crystal	space group	case	functional	remark	computed VBM–CBM gap [eV]	measured
monoclinic InCl3	C2/m, monoclinic	-	HSE06+D3	-	5.08	-
tetragonal CdZn2SSe2 (1 0 0) surface	I-4m2, tetragonal	8.0 Å thick	DFT-PBEsol	-	1.60	-
β-RbCrCl3 (1 0 0) surface	C2/m, monoclinic	12.0 Å thick	AM05	not the ground state	0.24	-
orthorhombic ZrCuSi (0 0 1) surface	Pnma, orthorhombic	3.6 Å thick	DFT-HSE06	-	0.00	-
Ti6CoS2	P-62m	(10-10) surface, 5.8 Å film	DFT-HSE06	-	0.00	-
MoNiCu2	P4mm	(110) surface, 9.1 Å film	HSE12s	-	0.00	-
monoclinic Ag4TiSiTe6	Cm, monoclinic	-	PBE0	-	1.51	-
monoclinic CoNi4Al5 (1 0 0) surface	C2/m, monoclinic	11.7 Å thick	DFT-HSE06	-	0.00	-
VCo3	-	(0001) film, about 14 Å thick, with Ni for the outermost Co	DFT-r2SCAN	-	0.00	-
1T-PdSe2	-	-	r²SCAN+rVV10	-	0.00	PdSe2 (layered pentagonal, Pbca): band gap 0.5 eV (optical transmission and reflection)
orthorhombic Ti2VSi3 (0 1 0) surface	Amm2, orthorhombic	9.3 Å thick	BLYP	-	0.00	-
Ba2YS3	-	(010) thin film, thickness: approx. 13 Å, indexing: ordered cell, substitution: O for outermost S	DFT-PBEsol	-	0.00	-
Sr3Cu2Ga7	C2/m	(100) surface, 13.7 Å film	DFT-HSE06	-	0.00	-
orthorhombic CoAl2TeO8 (1 0 0) surface	Cmmm, orthorhombic	9.2 Å thick	HSE12s	doubtful	1.02	-
monoclinic SnInS2Br	P21/m, monoclinic	free-standing 2D crystal, 1 layer thick	DFT-HSE06	-	2.54	-
monoclinic Na4GaI5 (0 1 0) surface	C2/m, monoclinic	9.1 Å thick	HISS	-	4.03	-
SrSiAs2	I-42d	(110) surface, 10.1 Å film	DFT-HSE06	-	1.85	-
monoclinic Pb4SnSe4Te	Cm, monoclinic	-	DFT-HSE06	-	0.63	Pb4SnSe4Te (alloy, Fm-3m): band gap 0.14 eV (300 K, handbook value)
MnCoAlB2	Amm2	(010) surface, 5.8 Å film	HSEsol	-	0.00	-
SrCaSn	P-62m	-	DFT-HSE06	-	0.44	-
tetragonal Cd2HgS2Te (1 0 0) surface	I-4m2, tetragonal	10.8 Å thick	sX-LDA	-	1.21	-
Hf5CN4	C2/m	(110) surface, 9.1 Å film	DFT-r2SCAN	-	0.00	-
SrCaPtAu	F-43m	-	DFT-HSE06	-	0.00	-
tetragonal RhCu2In (1 0 0) surface	I-4m2, tetragonal	7.8 Å thick	DFT-HSE06	-	0.00	-